According to PET-OMat-S (machine-learned potential), Cr substituting for W (site 1 of 2) in NbW2MoS8 (P1) (1 in 6) (remark: doubtful: it includes the strain energy of another functional's geometry) has a substitution energy E_sub of 0.7 eV.

According to PET-OMAD-S (machine-learned potential), Sb incorporated on the Sn sublattice (Sb_Sn) (8-fold site) in monoclinic Ni6Cu4Sn3Bi (Cm, no. 8) (1 in 9) has a substitution energy E_sub of 0.2 eV.

According to PET-OMat-S (machine-learned potential), monoclinic ordered CdGeP0.5As1.5 (C2, no. 5) has a formation energy of -0.1 eV per atom.

At the r²SCAN level, the (10-10) surface of Y3RuGa3Ge2 (P-62m) (11.9 Å film) shows a work function φ of 3.1 eV.

According to r²SCAN, a neutral vacancy on the Cs sublattice (V_Cs) in tetragonal ordered Cs0.5K0.5ClF (I4mm, no. 107) (30-atom cell) has a total spin moment m_s of the cell of 1 μ_B and a highest spin moment of any atom of 0.117 μ_B.

According to GGA-PBEsol, orthorhombic ordered Mg1.5Zn4.5Al (010) (Immm, no. 71) (9.5 Å film) has a work function φ of 4.3 eV.

According to GGA-PBEsol, the (110) surface of Pt3Ni (Pmmm) (8.8 Å film) has a specific surface energy of 1.9 J m-2.

At the MS1 level, a neutral vacancy on the Fe sublattice (V_Fe) in tetragonal Fe4AlSi3 (P4/mmm, no. 123) (32-atom cell) shows a near-Fermi-level density of states (DOS, window half-width ≈ 0.4 eV) of 0.315 states/eV per atom.

According to GGA-PBEsol, tetragonal HfZr2Ga2 (100) (P4/mbm, no. 127) (10.8 Å film) has a work function φ of 3.8 eV.

According to r²SCAN, the (10-11) surface of Mn3Sb2 (R-3m) (4.5 Å film) has a magnetization M of 2.3 Bohr magnetons per atom.

According to PET-OMat-S (machine-learned potential), Ge incorporated on the In sublattice (Ge_In) in trigonal BaInSnH (P3m1, no. 156) (1 in 9) has a substitution energy E_sub of 0.4 eV.

According to HSE, Pt substituting for Ir (site 1 of 2) in Sc2Ir3Rh3B4 (P2/m) (1 in 6) has a near-Fermi-level density of states (DOS, window half-width ≈ 0.4 eV) of 0.245 states/eV per atom.

At the AM05 level, monoclinic Pd2AsTe (010) (P21/c, no. 14) (12.9 Å film) shows a work function φ of 4.8 eV.

At the r²SCAN level, In incorporated on the Pt sublattice (In_Pt) in B20 PtAl (1 in 16) shows a lattice parameter a of 4.913 angstrom, a ⟨d_NN⟩ (dopant site, 7-fold coordination) of 2.806 angstrom and a relative variation of the volume per atom of 2.153 %.

According to GGA-PBEsol, cubic Sc2IrAg (Fm-3m, no. 225) has a near-Fermi-level density of states (DOS, window half-width ≈ 0.4 eV) of 0.623 states/eV per atom.

At the r²SCAN+SOC level, trigonal SrMgZn2Ge2 (11-20) (P-3m1, no. 164) (6.4 Å film) shows a near-Fermi-level density of states (DOS, window half-width ≈ 0.2 eV) of 0.521 states/eV per atom.

At the GGA-PBEsol level, a (101) film of AuCu8 (about 10 Å thick ({311} on the underlying cubic axes)) shows a lattice parameter a of 7.711 angstrom, a lattice constant b of 8.523 angstrom, an average nearest-neighbor distance of 2.452 angstrom and a thickness d from the bottommost to the topmost atom of 8.445 angstrom.

At the rSCAN level, the (001) surface of SiN2 (Pa-3) (11.1 Å film) shows an ionization potential of 6.2 eV.

At the r²SCAN+D4 level, a neutral vacancy on the Cl sublattice (V_Cl) (site 1 of 2) in orthorhombic KCaCl3 (Cmcm, no. 63) (30-atom cell) shows a total spin moment m_s of the cell of 1 μ_B and a highest spin moment of any atom of 0.060 μ_B.

In experiments on UCu2P2 (P-3m1), the ordered moment is 2 μB (for U). According to rev-vdW-DF2+SOC, trigonal UCu2P2 (P-3m1, no. 164) has a near-Fermi-level density of states (DOS, window half-width ≈ 0.2 eV) of 0.888 states/eV per atom, a highest spin moment of any atom of 1.692 μ_B and a maximum absolute site-resolved orbital moment m_orb of 1.954 μ_B.

At the HSE level, rhombohedral Ti2InS (11-20) (R3m, no. 160) (10.0 Å film) shows a work function φ of 3.5 eV.

According to PBEsol+SOC, Re incorporated on the Cu sublattice (Re_Cu) in orthorhombic MgCu2SiS4 (Pmn21, no. 31) (1 in 8) (remark: doubtful: differences from other cells or methods may come from unequal k-meshes, smearings or other settings) has a highest spin moment of any atom of 1.075 μ_B.

According to r²SCAN, the (11-20) surface of TaFeGe (P63mc) (4.1 Å film) has a work function φ of 4.2 eV.

According to LDA, Si substituting for In (site 2 of 3) in In3Al3P5As (P1) (1 in 6) (remark: doubtful) has a total spin moment m_s of the cell of 0.000 μ_B and a highest spin moment of any atom of 0.000 μ_B.

At the HSE level, hexagonal Ti6ZnTe2 (10-10) (P-62m, no. 189) (12.2 Å film) (remark: doubtful: it includes the strain energy of another functional's geometry) shows a specific surface energy of 1.5 J m-2.

At the GGA-PBEsol level, a neutral vacancy on the vanadium sublattice (v_V) in monoclinic ZrVSe4 (P21, no. 4) (24-atom cell) shows a near-Fermi-level density of states (DOS, window half-width ≈ 0.4 eV) of 0.470 states/eV per atom, a spin polarization ratio near the Fermi energy of 10.66 %, a total spin moment m_s of the cell of 0.683 μ_B and a highest spin moment of any atom of 0.862 μ_B.

According to PET-OMat-S (machine-learned potential), the (10-10) surface of Co2Ni2Cu (P-3m1) (4.3 Å film) has a specific surface energy of 2.5 J m-2.

At the HSE12 level, Cd substituting for Zn in AgCuZnGeTe4 (I-4) (1 in 5) shows a near-Fermi-level density of states (DOS, window half-width ≈ 0.4 eV) of 0.016 states/eV per atom.

According to optPBE-vdW, a neutral vacancy on the Sb sublattice (V_Sb) in monoclinic ordered GaP0.25As0.5Sb0.25 (Pm, no. 6) (32-atom cell, from the pure elements) (remark: doubtful: it includes the strain energy of another functional's geometry) has a defect formation energy of 1.3 eV.

According to SOGGA, the (11-20) surface of Ru2PtNi (R3m) (6.7 Å film) has a work function φ of 4.7 eV.

According to r²SCAN+SOC, tetragonal CrPd4 (110) (I4/m, no. 87) (4.3 Å film) (remark: not the ground state) has a work function φ of 4.7 eV.

At the HSE level, orthorhombic VPt5Ni6 (001) (Immm, no. 71) (16.9 Å film) shows a calculated VBM–CBM gap of 0.0 eV.